Calculated properties

crystal  space group  case  method  remark  result  observed
hexagonal La2O3  -  -4.5% biaxial strain in the (11-20) plane, other dimensions held  PBEsol  -  mean distance to the nearest neighbour 2.343 Å; shortest distance from La to its first shell of neighbours 2.295 Å; longest distance from La to its first shell of neighbours 2.631 Å  -
Au2LaSi2  No. 139  -1.5% biaxial strain in the (001) plane  r2SCAN  -  volume 19.2 Å³/atom  unstrained Au2LaSi2 (I4/mmm): volume = 19.15 Å³/atom (diffraction)
HfNb2O9Pb3  No. 123  at 10 GPa  PBE  -  density of states within about 0.4 eV of the Fermi level 0.279 states/eV per atom  -
GeO3Ti  No. 99  -  PBE  -  lowest optical phonon at the zone centre (negative if imaginary) -94.24 cm⁻¹; mean electronic relative permittivity 5.804; long-wavelength refractive index (mean over directions) 2.409; birefringence (extraordinary less ordinary index) -0.027  -
BaCrSb2  No. 139  -1.2% uniaxial strain along [100]  PBE  -  density of states within about 0.2 eV of the Fermi level 0.733 states/eV per atom; largest spin moment on one atom 3.268 μB; energy relative to the unstrained cell 0.447 meV/atom; uniaxial stress, positive in tension -0.474 GPa  -
GaInN2  No. 156  -  HSEsol  -  computed smallest direct gap 1.381 eV  In0.5Ga0.5N (alloy, wurtzite, P63mc): band gap = 1.75 eV (film, 295 K, optical absorption)
Al5CoNi  No. 8  -  MACE-MPA-0 (machine-learned potential)  -  volume 13.8 Å³/atom  -
O8Si3Sn  No. 12  +1% biaxial strain in the (010) plane  rigid-ion Morse (force field)  -  volume 9.3 Å³/atom  -
NbAl  Cmmm  -  PBEsol  -  volume 16.4 Å³/atom  -
Ga2NAs  Cm  -  WC  doubtful: it includes the strain energy of another functional's geometry  formation energy -0.13 eV/atom  -
Ti2CoNiSi2  P21/m  -  PET-OMat-S (machine-learned potential)  -  shear modulus (Hill average) 87.19 GPa; Young's modulus (Hill average) 223.1 GPa  -
MgSn2CdS4  Cmmm  at 6 GPa  PET-OMAD-S (machine-learned potential)  -  volume 19.6 Å³/atom  -